DFT results

GaSrNaF6 (space group P312) was studied in HSE06, where its atomic volume equals 14.7 Å^3/atom.
Within PBEsol, GaPdIr2 (space group P4/mmm) (on the lattice of Ir2NiGa) (remark: without LO-TO splitting) is found to have a highest phonon wavenumber at q = 0 (without LO–TO splitting) of 289 cm^-1.
Within PBEsol, Pd5Mo (space group Cmmm) is found to have an a of 3.891 angstrom, a b lattice parameter of 11.57 angstrom, a c-axis length of 3.885 angstrom, a crystallographic density Dx of 11.93 g/cm3 and a nearest-neighbor distance averaged over all atoms of 2.693 angstrom.
VTaBa2N6 (space group Amm2) was studied in HSE06, where its computed bandgap energy equals 0.71 eV.
Bi3Sb3WO12 (space group R3) was studied in MS0, where its atomic volume equals 15.6 Å^3/atom.
TiNbRu6 (space group P4/mmm) was studied in PBEsol, where its elastic stiffness c33 equals 389.2 GPa, its elastic stiffness c44 equals 161.1 GPa, its Poisson's ratio νH in the Hill approximation equals 0.312, its aggregate compressional wave velocity VP equals 6.363 km s⁻¹, its transverse acoustic velocity vT in polycrystalline form equals 3.327 km s⁻¹ and its Debye characteristic temperature from elastic data equals 459.4 K.
PdTe5 (space group P2/m) was studied in r2SCAN, where its a equals 5.198 angstrom, its b lattice parameter equals 4.160 angstrom, its c-axis length equals 8.209 angstrom, its crystallographic density Dx equals 6.963 g/cm3, its nearest-neighbor distance averaged over all atoms equals 2.787 angstrom and its conventional unit-cell parameter β equals 90.02 °.
Within HSE06, ZnRb2SiTe4 (space group I-42m) is found to have an atomic volume of 34.8 Å^3/atom.
InKS (space group Pnma) was studied in HSE06, where its lowest Γ-point phonon frequency excluding acoustic modes (imaginary reported as negative) equals -130.7 cm^-1.
Within PBEsol, BeHgMgS3 (space group Imm2) (-4.5% biaxial strain in the (001) plane) is found to have an atomic volume of 19.4 Å^3/atom.
Al2Te2BrI (space group Cm) was studied in PET-OMat-S+D3(BJ) (machine-learned potential), where its lowest Γ-point phonon frequency excluding acoustic modes (imaginary reported as negative) equals 33.02 cm^-1.
Within mBEEF, CaF2-type nickel disilicide (+4.5% shear strain between [110] and [001]) is found to have a density of states within about 0.2 eV of the Fermi energy of 0.287 states/eV per atom, an average electron speed at the Fermi level of 6.412 10⁵ m/s, an elastic strain energy of 4.848 meV per atom and a τ_shear of 2.718 GPa.
Cu4SnIn (space group F-43m) was studied in PBEsol+SOC, where its density of states within about 0.2 eV of the Fermi energy equals 0.235 states/eV per atom.
SnNi4SiO8 (space group F-43m) (at 4 GPa) was studied in r2SCAN, where its atomic volume equals 10.0 Å^3/atom.
KBrF2 (space group P63/mmc) was studied in LDA, where its atomic volume equals 21.7 Å^3/atom.
Zr6ZnMgO2 (space group Fm-3m) was studied in vdW-DF-cx, where its atomic volume equals 17.5 Å^3/atom.
Mg4Sn3GeSb8 (space group P1) was studied in r2SCAN (remark: doubtful), where its conduction-band effective mass equals 0.09 m_e.
Al5NiSc3 (space group P-62m) (on the lattice of La3NiAl5) was studied in PBEsol, where its resistivity ρ at 300 K equals 47.3 μΩ cm.
Within LDA, BiScBa2O6 (space group R-3) is found to have a mean electronic dielectric constant ε∞ of 5.168 and a n∞ (orientational average) of 2.273.
Within PBEsol, Sn2C (space group I-4m2) is found to have a density of states within about 0.2 eV of the Fermi energy of 0.376 states/eV per atom, an isotropically averaged Drude plasma energy of 4.140 eV, a ħω_p,ab of 4.371 eV, a Drude plasma frequency for light polarized along c of 3.635 eV, an orientationally averaged ρλ figure of merit of 19.25 10⁻¹⁶ Ω m² and a (ρλ)_ab of 20.01 10⁻¹⁶ Ω m².
Ir4YSr (space group F-43m) was studied in HSE06, where its density of states within about 0.2 eV of the Fermi energy equals 0.694 states/eV per atom.
Within PBEsol+DMFT, Ru4ZrSi3 (space group P4/mmm) is found to have a largest paramagnetic-state d-shell local moment at long times of 0.056 Bohr magnetons, a largest instantaneous d-electron local moment of 1.426 Bohr magnetons and a quasiparticle mass enhancement factor m*/mb of 1.090.
K2SCl6 (space group Fm-3m) was studied in PET-MAD-S 1.6 (machine-learned potential), where its formation enthalpy equals -1.20 eV/atom.
Within SevenNet-l3i5 (machine-learned potential), Rb2NiBr5 (space group I4mm) is found to have a bulk modulus K of 11 GPa.
Within vdW-DF-C09, AuO2F6 (space group P-1) (at 4 GPa) is found to have an atomic volume of 11.3 Å^3/atom. Experimentally, AuO2F6 (P-1) at ambient pressure has a volume of 13.06 Å³/atom (diffraction).
Within HSE06, Rh2ZnAl (space group Fm-3m) (+2% uniaxial strain along [001], other dimensions held) (remark: without LO-TO splitting) is found to have a highest phonon wavenumber at q = 0 (without LO–TO splitting) of 290 cm^-1.
Within HSE06, InYSiGeO7 (space group P1) is found to have a highest Γ-point phonon frequency of the simulation cell of 1025 cm^-1 and an YInGe2O7–YInSi2O7 mixing energy (C2 endmembers as reference) of 5.548 meV per atom.
PbSi3CGe3 (space group Amm2) (+0.75% biaxial strain in the (010) plane) was studied in PBEsol, where its atomic volume equals 18.9 Å^3/atom.
BiSb3S4Te2 (space group Cm) (+1% uniaxial strain along [010]) was studied in rVV10, where its elastic strain energy equals 0.572 meV per atom and its uniaxial stress σ (positive in tension) equals 0.636 GPa.
Within HSEsol, K3MgCdBiO6 (space group C2) is found to have a bulk modulus K of 93 GPa.
Ti3Ni (space group P4/mmm) was studied in WC, where its density of states within about 0.2 eV of the Fermi energy equals 1.133 states/eV per atom and its average electron speed at the Fermi level equals 2.392 10⁵ m/s.
Within r2SCAN, Ti2MoGeSi5 (space group C2) is found to have a formation enthalpy of -0.46 eV/atom.